Calculated properties

According to DFT-r2SCAN, Sc3Ga5O12 (Cm) has an energy of formation of -2.7 eV/atom.
According to r²SCAN+rVV10, GaAlAsP (Pmm2) has a shear modulus of 50 GPa and a Young's modulus of 125 GPa.
According to DFT-r2SCAN, a phosphorus interstitial defect (P_i) in o-Ni4B3 (remark: with one B atom pushed out of its site) has a volume that one added P atom takes up of 16.5 Å³.
According to DFT-r2SCAN, ScAsS (Pnma) has a shear modulus of 61 GPa and a Young's modulus of 151 GPa.
According to DFT-r2SCAN, BeCdSn2P4 (I-4) has a volume of 23 Å³/atom.
At the r²SCAN+rVV10 level, NbPdTe5 (Cmcm) shows a density of 7.09 g/cm³, an energy above competing phases of -11 meV/atom, a cohesive energy of 3.81 eV/atom and a states at Fermi level of 0.25 per eV per atom.
At the DFT-r2SCAN level, a copper(II) orthovanadate(001) slab (P-1) shows a surface energy of 0.6 J/m2.
At the DFT-HSE06 level, Ca2VO3 (P-3m1) shows an energy of formation of -2.8 eV/atom.
At the DD-r²SCANH with spin-orbit coupling level, SnSb4Se8 (F-43m) shows a computed band gap of 0.9 eV.
According to DFT-HSE06, a neutral selenium vacancy defect (Vac_Se) in chalcopyrite silver gallium selenide (I-42d) has a change of the net moment by a vacancy of 0.00 μB.
According to r²SCAN+rVV10, SrMg5In2 (Immm) has a bulk modulus of 38 GPa.
According to DFT-HSE06, Ba8Ga8O19 (C2/m) has an energy of formation of -2.3 eV/atom.
According to r²SCAN+rVV10, LaZnGa (P6_3mc) has a shear modulus of 45 GPa and a Young's modulus of 111 GPa.
At the HSE06+D3 level, Ag2GeS3 (Cmc2_1) shows a computed least direct gap of 1.95 eV, a computed band gap with spin-orbit coupling of 1.76 eV, a density of 4.94 g/cm³ and an energy above competing phases of 8 meV/atom. When it is measured, the smallest direct gap is 2.13 eV (powder, UV-vis diffuse reflectance), the band gap is 2.04 eV (powder, UV-vis diffuse reflectance) and the density is 4.828 g/cm³ (orthorhombic, calculated from lattice parameters, X-ray).
At the DFT-r2SCAN level, a NiIrGe2(110) slab (Pmc2_1) shows an adsorption energy of H2O by r2SCAN of -0.38 eV, an adsorption energy of NH3 by r2SCAN of -0.75 eV and an adsorption energy of H2O less that of NH3 by r2SCAN of 0.366 eV.
At the r²SCAN+rVV10 level, a Zr2Ag3(110) slab (P4/nmm) shows a surface energy of 1.7 J/m2.
At the HSE06+D3 level, BaAl2Te4 (Cccm) shows a net moment of 0.0 μB/atom.
According to the study of adsorption in HSE06+D4 (starting from r²SCAN's structures), a Ca2TiPt7As3(001) slab (I-4m2) has an adsorption energy of CO by HSE06+D4 of -1.93 eV.
According to DFT-PBEsol, Pa15GeN16 (Im-3m) has a density of 13.29 g/cm³, an energy above competing phases of 124 meV/atom and a states at Fermi level of 0.60 per eV per atom.
At the DFT-r2SCAN level, La3CuGe3 (Imm2) shows a shear modulus of 43 GPa and a Young's modulus of 107 GPa.
At the DFT-r2SCAN level, CuGePS (R3m) shows a density of 4.42 g/cm³, an energy above competing phases of -13 meV/atom and a cohesive energy of 3.82 eV/atom.
At the a calculation of effective masses (r²SCAN on HSE06's structure, without spin-orbit coupling) level, MgCd2ZnTe4 (I-4) shows a distance from the holes' edge to the other spin's of 0.00 eV.
At the DFT-r2SCAN level, a NdCoAsH(201) slab (P4/nmm) shows a work function of 3.8 eV.
At the DFT-r2SCAN level, Pb3TiO5 (P2_1/m) shows a net moment of 0.0 μB/atom.
At the RPBE level, the (103) surface of MgRhSn4 (I4/mcm) shows a surface energy of 0.4 J/m2.
According to the study of doping limits (r²SCAN+rVV10, against HSE06's band edges), Mg5Te4S (I-4) has a p-type doping limit above the valence-band top of 0.41 eV and a n-type doping limit below the conduction-band bottom of -0.18 eV.
At the the study of a defect (r²SCAN, against HSE06's band edges) level, interstitial Zn in Cd2Ta2O7 (Fd-3m) shows a defect's formation energy in mid-gap, under the growth that favours it of -0.85 eV and an interstitial's formation energy in mid-gap, from its element of -1.34 eV.
According to DFT-PBEsol, V3Sb4 (C2/m) has a net moment of 0.0 μB/atom.
At the DFT-r2SCAN level, a CeSiO(10-14) slab (R-3m) shows an adsorption energy of whole NH3 in r2SCAN of -0.81 eV.
At the DFT-r2SCAN level, a boron interstitial defect (B_i) in Sr4Bi6O19 (I23) shows a volume that one added B atom takes up of 14.8 Å³ and a change of the cell's net moment with one B atom added of 0.00 μB.
According to DFT-PBEsol, LiMgPtAl (F-43m) has an energy of formation of -0.7 eV/atom.
At the DFT (LDA) level, Ca2Pd2Si (Fdd2) shows a volume of 20 Å³/atom.